Computed values

Calculations on ZrTi3Bi2P2 (P3m1) with PET-MAD-S 1.6 (machine-learned potential) (remark: without LO-TO splitting) yield a highest phonon wavenumber at q = 0 (without LO–TO splitting) of 392 cm-1.
With PBEsol, we obtain for Ta3Mn2Ag (P4/mmm) an average DOS within approximately ±0.2 eV of the Fermi level of 0.683 states/eV per atom, a Hill shear modulus of 82.17 GPa, an E_Hill of 218.2 GPa, a c11 of 373.3 GPa, a c12 of 134.2 GPa and a c13 of 154.2 GPa.
With PBEsol+D3(BJ), we obtain for tetragonal AgCuBi (No. 139) (at the lattice parameters of AgCuSn) an average DOS within approximately ±0.2 eV of the Fermi level of 0.363 states/eV per atom.
With BLYP, we obtain for rhombohedral NiCo2CuAl4 (No. 166) (remark: doubtful: it includes the strain energy of another functional's geometry) an E_form of -0.46 eV/atom.
Calculations on hexagonal Zr3Rh2PdAl3 (No. 189) with r2SCAN yield an average DOS within approximately ±0.2 eV of the Fermi level of 0.443 states/eV per atom.
With PBEsol, we obtain for tetragonal CrPd9Ag2 (No. 123) (spins antiparallel between neighbouring (100) planes) an average DOS within approximately ±0.4 eV of the Fermi level of 1.139 states/eV per atom, a maximum atom-resolved spin moment of 2.750 Bohr magnetons and an energy relative to the FM-initialized state of -6.09 meV per Cr atom.
Calculations on NbPd6Cu (Amm2) (+2% biaxial strain in the (010) plane) with HSE06 yield an average DOS within approximately ±0.4 eV of the Fermi level of 0.471 states/eV per atom, an E(ε) − E(0) of 10.86 meV per atom and an avg. in-plane stress (+ = tension) of 5.723 GPa.
With LDA, we obtain for tetragonal FePt2Zn (No. 123) (+1.2% isotropic strain within the (001) plane) an avg. in-plane stress (+ = tension) of 3.076 GPa.
With PBEsol, we obtain for tetragonal SrTiPb2O6 (No. 99) a m_e* of 0.30 m_0.
Calculations on hexagonal TiNiGe (No. 189) (P = 20 GPa) with PBEsol yield an average DOS within approximately ±0.2 eV of the Fermi level of 0.614 states/eV per atom.
With GW (G₀W₀@HSE06), we obtain for GeH4 (C2/c) a calculated minimum direct energy gap of 3.255 eV.
With MGGAC, we obtain for tetragonal BaYCo2O5 (No. 123) (in the ferromagnetic phase) an average DOS within approximately ±0.2 eV of the Fermi level of 0.349 states/eV per atom, a DOS spin polarization near E_F of -57.53 % and a maximum atom-resolved spin moment of 2.492 Bohr magnetons.
Calculations on BeHgPbSe4 (Ama2) with MACE-MPA-0 (machine-learned potential) yield a bulk elastic modulus of 24 GPa.
Calculations on rhombohedral double perovskite Ba2BiTaO6 with v2-sregTM yield a calculated minimum direct energy gap of 2.664 eV. Experiment gives Ba2BiTaO6 (R-3) a band gap of 3.2 eV (film, 40 nm, optical absorption).
With HSE06, we obtain for Na2SeS (P63mc) (+1.6% biaxial strain in the (10-10) plane, other dimensions held) a mean NN distance of 2.615 Å, a d_min(S–first shell) of 2.287 Å and a maximum first-shell bond length around sulfur of 2.287 Å.
Calculations on monoclinic ZrTi2NiSi4 (No. 6) with PBEsol yield an average DOS within approximately ±0.2 eV of the Fermi level of 0.580 states/eV per atom.
With HSE06, we obtain for monoclinic Pb3Sn2CdTe6 (No. 12) (P = 1 GPa) a maximum first-shell bond length around cadmium of 3.084 Å and a dilatation ΔV/V of -2.166 %.
Calculations on monoclinic MoVS3Se (No. 6) (at the lattice parameters of HfVS3Se) with rVV10 yield an average DOS within approximately ±0.2 eV of the Fermi level of 0.701 states/eV per atom.
With PET-MAD-S 1.6+D3(BJ) (machine-learned potential), we obtain for RbNaSc2S4 (P-6m2) an E_form of -2.11 eV/atom.
With r2SCAN, we obtain for orthorhombic ReFe (No. 51) (at the lattice parameters of MnFe) a calculated E_gap of 0.00 eV.
With PBEsol, we obtain for monoclinic Y4AlSiNO8 (No. 14) a volume per atom of 13.3 Å³/atom. In experiments on it, the volume is 13.43 Å³/atom (300 K, diffraction).
Calculations on monoclinic Al2Ti2O7 (No. 15) with PBEsol yield a volume per atom of 11.8 Å³/atom.
Calculations on MoPt2-type VNi2 (+3% shear deformation between [010] and [100]) with r2SCAN yield an average DOS within approximately ±0.2 eV of the Fermi level of 0.819 states/eV per atom, a Fermi-surface average of v_F of 3.624 10⁵ m/s, an E(ε) − E(0) of 4.499 meV per atom and a shear stress of 4.316 GPa.
With r2SCAN, we obtain for tetragonal Cs2ScBr5 (No. 123) (at the lattice parameters of Cs2ScCl5) a Hill shear modulus of 10.97 GPa, an E_Hill of 28.57 GPa, a c11 of 38.94 GPa, a c12 of 7.29 GPa and a c13 of 15.13 GPa.
With HSE06, we obtain for monoclinic Li4LuSc3Te8 (No. 12) a volume per atom of 25.9 Å³/atom.
Calculations on cubic Be5Fe (No. 216) (uniaxial [001] strain of -1.5%) with r2SCAN yield an average DOS within approximately ±0.2 eV of the Fermi level of 0.421 states/eV per atom, a DOS spin polarization near E_F of -69.67 %, a maximum atom-resolved spin moment of 1.885 Bohr magnetons, an E(ε) − E(0) of 0.161 meV per atom and a stress along the uniaxial loading direction (positive for tension) of -3.723 GPa.
With WC, we obtain for tetragonal MnNiZn4Cd2 (No. 123) a total magnetic moment per atom of 0.39 Bohr magnetons per atom.
With HSE06, we obtain for monoclinic Mg2V3O8 (No. 12) (+3% isotropic strain within the (001) plane) a maximum first-shell bond length around vanadium of 2.206 Å and an out-of-plane strain ε_⊥ for the (001) orientation of -2.567 %.
With LDA, we obtain for rhombohedral CAl4Br6O (No. 160) a m_e* of 0.84 m_0.
With PBEsol, we obtain for trigonal Ti2W7 (No. 164) an average DOS within approximately ±0.2 eV of the Fermi level of 0.726 states/eV per atom.
Calculations on cubic Ba2IrNiO6 (No. 225) with LDA yield a total magnetic moment per atom of 0.45 Bohr magnetons per atom.
Calculations on tetragonal CaZrN2 (No. 123) (ordering with P2/m symmetry, 67% of pairs unlike) with N12 yield a calculated E_gap of 0.00 eV.